Calculated properties

[SCAN] β-pyrochlore Os2CsO6: ΔE_f = -1.35 eV/atom
[BEEF-vdW] PbLi2GeS4 in I-42m, tetragonal: a-axis lattice constant = 6.528 Å, lattice parameter c = 8.156 Å [measured: a = 6.522, c = 7.76 Å (tetragonal, 173 K)]
[B3LYP] klockmannite copper monoselenide in P63/mmc, hexagonal: a-axis lattice constant = 4.089 Å, lattice parameter c = 17.818 Å [measured: a = 3.94, c = 17.26 Å (hexagonal)]
[r²SCAN0] 1T-titanium diselenide: compression modulus = 27 GPa
[HSE] barium zinc oxysulfide in Cmcm, orthorhombic: a-axis lattice constant = 3.963 Å, b = 12.921 Å, lattice parameter c = 6.121 Å [measured: a = 3.962, b = 12.854, c = 6.117 Å (240 K, diffraction, on the paper's own axes)]
[B3LYP] spinel zinc thiochromite: site-resolved spin magnetic moment of Cr = 2.84 Bohr magnetons
[PET-MAD (a learned potential that was trained on r²SCAN), at its own relaxed structure and not DFT's] A15 Mo3Ga in Pm-3n: ΔE_f = -0.18 eV/atom [measured: formation enthalpy -66.4 kJ/mol (powder, high-temperature direct synthesis calorimetry)]
[HSEsol] holmium orthoferrite in Pnma, orthorhombic (remark: 4f levels left out): calculated VBM–CBM gap = 3.53 eV [measured: optical gap 2.07 eV (taking the gap as direct, at room temperature, from a Tauc plot of absorbance, on a polycrystal)]